triclinic HfPt₂Se₄TeS (P1)
functional: rev-vdW-DF2
average volume per atom: 23 Å3/atom

tetragonal Ti₃Pt₄Bi₄ (I4̄2m)
functional: SevenNet-0+D3(BJ) (machine-learned potential)
average volume per atom: 23 Å3/atom

tetragonal niobium(III) nitride (NbN) (I4₁md)
functional: GGA-PBEsol
average volume per atom: 11 Å3/atom
expt.: NbN (Fm-3m): volume = 10.50 Å³/atom (diffraction)

monoclinic Cd₂Al₈Sb₂AsP₅Se₂ (Pm)
functional: HSE
average volume per atom: 24 Å3/atom

trigonal Ca₂H₃Cl (P3̄m1)
functional: GGA-PBEsol
average volume per atom: 13 Å3/atom

tetragonal ScTiPd₂ (P4/mmm)
functional: PET-OMat-S (machine-learned potential)
average volume per atom: 17 Å3/atom

Ge3Si3N8 (Cc)
functional: GGA-PBEsol
average volume per atom: 11 Å3/atom

triclinic Rh₆Ni₅ (P1̄)
functional: r²SCAN
remark: doubtful
average volume per atom: 13 Å3/atom

monoclinic K₂SrZn₂SeS₃ (Cm)
functional: SevenNet-0+D3(BJ) (machine-learned potential)
average volume per atom: 25 Å3/atom

Sc4SbTe2S2 (C2/m)
functional: r²SCAN
average volume per atom: 24 Å3/atom

tetragonal NbSn₂ (I4/mmm)
functional: PET-MAD-S 1.6 (machine-learned potential)
average volume per atom: 21 Å3/atom
expt.: NbSn2 (Fddd): volume = 22.19 Å³/atom (diffraction)

hexagonal Hf₃Ir₂CuAl₃ (P6̄2m)
functional: r²SCAN
average volume per atom: 17 Å3/atom

LaNb2Al4 (I4/mmm)
functional: PET-MAD-S 1.6 (machine-learned potential)
average volume per atom: 19 Å3/atom

M'-type gadolinium orthotantalate
functional: GGA-PBEsol
average volume per atom: 12 Å3/atom
expt.: volume = 12.61 Å³/atom (diffraction)

tetragonal InGe₃ (I4/mmm)
functional: PET-MAD-S 1.6 (machine-learned potential)
average volume per atom: 21 Å3/atom

Hf8FeCoZn2 (I4/mmm)
functional: r²SCAN
average volume per atom: 19 Å3/atom

monoclinic HfTa₂Te₆ (C2/m)
functional: optPBE-vdW
average volume per atom: 29 Å3/atom

orthorhombic Na₄C₄PN₃ (Fmm2)
functional: r²SCAN
average volume per atom: 18 Å3/atom

triclinic Zn₆S₂TeSe₃ (P1)
functional: PET-MAD-S 1.6 (machine-learned potential)
average volume per atom: 23 Å3/atom

rhombohedral Sr₂CaAsPO₈ (R3m)
functional: MACE-MPA-0 (machine-learned potential)
average volume per atom: 14 Å3/atom

ScSbSe3 (P21/m)
functional: DFT-LDA
average volume per atom: 25 Å3/atom

monoclinic PtGaS (P2₁)
functional: r²SCAN
average volume per atom: 17 Å3/atom

hexagonal PdCu₃ (P6₃/mmc)
functional: MEAM (force field)
average volume per atom: 12 Å3/atom
expt.: PdCu3 (P4/mmm): volume = 12.50 Å³/atom (diffraction)

tetragonal LaScZnIn (P4₂/mmc)
functional: r²SCAN
average volume per atom: 25 Å3/atom